Calculated properties

## CdSnSeTe in R3m, indium on the tin site, 1 out of 7
PET-OMAD-S (machine-learned potential) results
remark: doubtful: it includes the strain energy of another functional's geometry
substitution energy: 0.07 eV

## GST-124 in R-3m, (10-11)-oriented surface, d<sub>slab</sub> = 11.0 Å
PBEsol results
remark: doubtful
density of states within about 0.2 eV of the Fermi level: 0.295 states/eV per atom

## dicopper antimonide in P4/nmm
PBEsol results
density of states within about 0.2 eV of the Fermi level: 0.319 states/eV per atom

## germanium
AM05 results
remark: doubtful
density of states within about 0.2 eV of the Fermi level: 0.015 states/eV per atom

## rosiaite-type lead metaantimonate, (11-20)-oriented surface, d<sub>slab</sub> = 8.1 Å
HSE06 results
electron affinity: 4.63 eV

## Cs<sub>2</sub>FI in P4/mbm
PET-MAD-S 1.6+D3(BJ) (machine-learned potential) results
volume: 39.8 Å³ per atom

## LiGe2N3 in Cmc21, (110) surface, 4.8 Å film
HSE06+D3(BJ) results
computed band gap: 3.42 eV
measured: bulk LiGe2N3 (Cmc21): band gap = 4.16 eV

## α-VSr<sub>2</sub>O<sub>4</sub> in I4/mmm
r2SCAN results
lattice constant a: 3.799 Å
lattice constant c: 12.73 Å
density: 5.244 g/cm³
mean distance to the nearest neighbour: 2.100 Å
shortest distance between two atoms: 1.900 Å
measured: a = 3.834, c = 12.587 Å (K2NiF4 type, 200 K, neutron powder diffraction)

## Al<sub>2</sub>GaSb<sub>3</sub> in P3m1, (11-20)-oriented surface, d<sub>slab</sub> = 6.6 Å
PBE results
remark: doubtful: the gap is so narrow that the bands may be crossed or inverted
computed band gap: 0.07 eV

## bismuth trisulfide, two-dimensional crystal
PET-MAD-S 1.6 (machine-learned potential) results
highest zone-centre vibration of the computed cell: 304.2 cm⁻¹

## L21 Ni<sub>2</sub>MnGe, (110)-oriented surface, d<sub>slab</sub> = 6.2 Å
LDA results
density of states within about 0.2 eV of the Fermi level: 0.591 states/eV per atom
spin polarisation near the Fermi level: -7.84 %
largest spin moment on one atom: 4.166 μB

## H<sub>2</sub>YGaO<sub>4</sub> in Pm
MACE-MPA-0 (machine-learned potential) results
shear modulus (Hill average): 49.78 GPa
Young's modulus (Hill average): 130.5 GPa
highest zone-centre vibration of the computed cell: 2868 cm⁻¹
energy of mixing from HYO2 and HGaO2 in the Pmn21 structure: 66.42 meV/atom
Poisson's ratio (Hill average): 0.311
longitudinal speed of sound in a polycrystal: 6.251 km/s